First-principles data

Formula & Symmetry & System & experiment & Functional & Remark & Result \\
\hline
Ni5Cu3Al4 & P3m1 & at 20 GPa & - & PBEsol & - & density of states N(E) averaged over approximately E$_F$ ± 0.4 eV 0.443 states/eV per atom \\
CuPt-ordered InGaP2 & R3m & -3.6% biaxial strain in the (10-10) plane, other dimensions held & unstrained InGaP2 (alloy, F-43m): highest zone-centre phonon = 372 cm⁻¹ (infrared transmission) & GFN1-xTB (tight binding) & without LO-TO splitting & highest-frequency Γ mode without LO–TO splitting 395 1/cm \\
fcc copper & - & - & C44 = 75.4 GPa (single crystal, 298 K, adiabatic) & r2SCAN & - & elastic tensor component C$_{44}$ 91.43 GPa \\
rhombohedral AsGePPb & R3m & - & - & PET-MAD-S 1.6+D3(BJ) (machine-learned potential) & - & volume 29 A^3/atom \\
monoclinic ordered Cd$_{0.5}$Zn$_{0.5}$Cl$_2$ & P2/m & - & - & r2SCAN & doubtful: it includes the strain energy of another functional's geometry & heat of formation -1.3 eV/atom \\
monoclinic Hf$_2$NiSi$_4$Zr & Pm & - & - & MACE-MPA-0 (machine-learned potential) & without LO-TO splitting & highest-frequency Γ mode without LO–TO splitting 398 1/cm \\
orthorhombic Hf$_2$O$_6$Zr & C222 & same cell size and shape as GeHf$_2$O$_6$ & - & HSE06@PBE & - & calculated E$_g$ 6.0 eV \\
Janus MoSSe & P3m1 & same cell size and shape as GeSSe & - & WC & doubtful & density of states N(E) averaged over approximately E$_F$ ± 0.2 eV 0.417 states/eV per atom \\